Simulation summary

formula	space group	system	method	theoretical smallest direct gap [eV]	experiment
CdCl2	R-3m	at 1.5 GPa	PBE+D3	3.614	CdCl2 (R-3m) at ambient pressure: band gap 6.4 eV (single crystal, near-normal-incidence reflectance)